Simulation summary

Q: What does PBE+U give for the europium samarium copper sulfide EuSmCuS₃ (Pnma, no. 62)?
A: The lattice parameter a is 10.52 angstrom, the lattice parameter b is 3.975 angstrom and the c is 12.96 angstrom.
Experimentally, EuSmCuS3 (Pnma) has a = 10.42, b = 3.97, c = 12.802 Å (X-ray powder diffraction, on the paper's own axes).